Simulation summary

rhombohedral NbKO3 (space group R3m) was studied in HSE12 (remark: without LO-TO splitting), where its highest phonon wavenumber at q = 0 (without LO–TO splitting) equals 620 1/cm. Experimentally, NbKO3 (R3m) has a highest zone-centre phonon of 600 cm⁻¹ (A1(TO) frequency).
Within GGA-PBEsol, rhombohedral intermetallic La3FeBi (space group R3m) (+2% equibiaxial strain in (0001), other strain components zero) is found to have a DOS near EF (about ±0.2 eV) of 0.885 states/eV per atom, an E(ε) − E(0) of 9.135 meV per atom and a ⟨σ∥⟩ (tension positive) of 2.457 GPa.
triclinic ordered Mo0.75W0.25O3 (space group P1) was studied in DFT-LDA, where its E_form equals -2.44 eV/atom.
tetragonal K2RbH2F (space group I4/mmm) was studied in DFT-LDA, where its cell volume per atom equals 19.9 Å^3/atom.
Within r²SCAN+D3(BJ), triclinic PdS2Cl6 (space group P-1) (external pressure of 3 GPa) (remark: doubtful: it relaxed to a cell whose proportions differ from the given one's by over 8%) is found to have a computed direct gap Eg,dir of 1.420 eV.
TiRhCu (space group C2/c) was studied in HSE, where its softest optical mode frequency at q = 0 (negative if unstable) equals 65.47 1/cm.
YScO2H2 (space group P-4m2) was studied in GGA-PBEsol (remark: without LO-TO splitting), where its highest phonon wavenumber at q = 0 (without LO–TO splitting) equals 1229 1/cm.
Within HSE, orthorhombic AlGa5N4Sb2 (space group Pmm2) is found to have a DOS near EF (about ±0.4 eV) of 0.119 states/eV per atom.
monoclinic Ga2CdTe2Se2 (space group C2) was studied in evGW0@r²SCAN, where its computed energy band gap equals 2.27 eV.
SrAgSCl (space group P4/nmm) (+1.2% uniaxial strain along [001]) was studied in r²SCAN, where its cell parameter a equals 4.424 Å, its c equals 9.469 Å, its mass per unit volume equals 4.713 g/cm³, its ⟨dNN⟩ equals 2.801 Å, its shortest center-to-vertex distance in the S coordination polyhedron equals 2.706 Å and its longest S bond length in the first coordination shell equals 2.706 Å.
Within r²SCAN, tetragonal AgK2SbO4 (space group I-4) (remark: without LO-TO splitting) is found to have a highest phonon wavenumber at q = 0 (without LO–TO splitting) of 699 1/cm.
trigonal SnCdTeO6 (space group P312) was studied in HSE, where its computed direct gap Eg,dir equals 3.662 eV.
Within GGA-PBEsol, HfSiSe4 (space group I41/amd) (remark: doubtful) is found to have a ⟨ε∞⟩ of 11.64 and a n∞ (orientational average) of 3.411.
Within PET-MAD-S 1.6 (machine-learned potential), wurtzite MgS (space group P6_3mc) is found to have a cell volume per atom of 22.7 Å^3/atom. Experimentally, MgS (Fm-3m) has a volume of 17.61 Å³/atom (diffraction).
Within GGA-PBEsol, TiNbMo2 (space group Pm) is found to have a cell volume per atom of 15.9 Å^3/atom.
Within GGA-PBEsol, cubic intermetallic Mo6PtCu (space group Pm-3) is found to have a softest optical mode frequency at q = 0 (negative if unstable) of 115.2 1/cm, a total EPC strength λ of 0.502 and an electronic MFP λe (T = 300 K) of 3.824 nm.
tetragonal ZnAg2GeTe4 (space group I-4) was studied in vdW-DF-cx, where its cell volume per atom equals 30.2 Å^3/atom.
orthorhombic In4NSb2As (space group Pmm2) was studied in r²SCAN, where its average distance between Sb and its 4 nearest neighbours equals 2.782 Å.
Within HSE, tetragonal rutile SnO2 (shear strain of +1.2% between the [001] and [110] directions) is found to have a computed energy band gap of 2.93 eV. When unstrained SnO2 (P42/mnm) is measured, the band gap is 3.5 eV (approximate).
Within DFT-LDA, hexagonal Ag2Rb2SeTe (space group P-6m2) is found to have a computed energy band gap of 0.00 eV.
tetragonal VKBr4Cl2 (space group I-4m2) was studied in SCAN (remark: doubtful: it includes the strain energy of another functional's geometry), where its E_form equals -1.29 eV/atom.
trigonal TiVSiC3 (space group P3m1) (shear strain of +2.4% between the [11-20] and [1-100] directions) was studied in PET-OMAD-S (machine-learned potential) (remark: without LO-TO splitting), where its highest phonon wavenumber at q = 0 (without LO–TO splitting) equals 779 1/cm.
Within DSH, monoclinic Ga3Al3InP4Sb3 (space group Cm) (biaxial ε∥ = -3%, (001) plane) is found to have a computed energy band gap of 0.84 eV.
CdGaSbTe (space group R3m) was studied in MVS, where its computed energy band gap equals 1.45 eV.